compound; space group; case; functional; remark; volume per atom [A^3/atom]; measured
DyRu2BP; Cmcm; -1.5% biaxial strain in the (001) plane; HSE06; -; 14.5; -
ReNiSn; P-43m, no. 215; at 5 GPa; r2SCAN; doubtful; 16.3; -
C6H16Cu2N2O12; P-1, no. 2; at 1 GPa; r²SCAN+D3(BJ); -; 8.5; C6H16Cu2N2O12 (P-1) at ambient pressure: volume = 9.22 Å³/atom (293 K, diffraction)
CsClF2; R-3m, no. 166; -; r2SCAN; -; 29.3; -
RuSn2; I4/mcm, no. 140; -; r²SCAN+SOC; -; 19.6; volume = 19.37 Å³/atom (diffraction)
Sr2Ti2Sb2OF2; I4/mmm, no. 139; (001)-plane biaxial strain: +2.25%; PBEsol; -; 19.5; -
Na3TaF8 (sodium octafluorotantalate); C2/c, no. 15; (100)-plane biaxial strain: +2%; PBEsol; -; 12.8; unstrained Na3TaF8 (C2/c): volume = 12.42 Å³/atom (diffraction)
Ni2CoAl5; Imm2, no. 44; -; r2SCAN; -; 12.6; -
ordered Ag2In0.5Ga0.5; Cmcm, no. 63; -; PBEsol; -; 17.5; -
Ag5Au2; I4/mmm; +2% biaxial strain in the (100) plane; r2SCAN; -; 17.8; -
CaAgBi; P63mc, no. 186; at 2 GPa; LDA; -; 24.1; -
BaSrSbCl; R3m; -; r2SCAN; -; 37.6; -
VClBr3; Pmn21, no. 31; -; r²SCAN+D3(BJ); -; 32.1; -
GaBPAs; R3m, no. 160; (0001)-plane biaxial strain: -1.2%; r2SCAN; -; 16.6; -
V3As2; P4/m, no. 83; -; BEEF-vdW; -; 14.7; volume = 14.78 Å³/atom (diffraction)
Mg2Zn4Se5Te; Cm, no. 8; (100)-plane biaxial strain: -1%; PBEsol; -; 24.2; -